Computed values

Calculations on InNaSi2O6 clinopyroxene with r²SCAN yield a highest mode slope of 5.6 cm-1/GPa, a highest mode Gruneisen parameter of 0.57, a least Gruneisen parameter of modes from 50 cm-1 of -0.7 and a bulk modulus of 107 GPa. Measurements on it find a bulk modulus of 109 GPa (single crystal, single-crystal X-ray diffraction in a diamond anvil cell to 7.83 GPa).

Calculations on SiTe (space group Cmc2_1, no. 36) with r2SCAN+rVV10 yield a highest mode slope of 13.8 cm-1/GPa, a highest mode Gruneisen parameter of 0.62, a least Gruneisen parameter of modes from 50 cm-1 of -0.03 and a bulk modulus of 23 GPa.

Calculations on ordered Ba0.25Sr0.75O (space group Cmmm, no. 65) with r²SCAN yield a highest mode slope of 5.8 cm-1/GPa, a highest mode Gruneisen parameter of 1.16, a least Gruneisen parameter of modes from 50 cm-1 of 0.3 and a bulk modulus of 88 GPa.

With r²SCAN, we obtain for Ag3F4 (space group P6_3/m, no. 176) a highest mode slope of 7.9 cm-1/GPa, a highest mode Gruneisen parameter of 1.64, a least Gruneisen parameter of modes from 50 cm-1 of -2.3 and a bulk modulus of 66 GPa.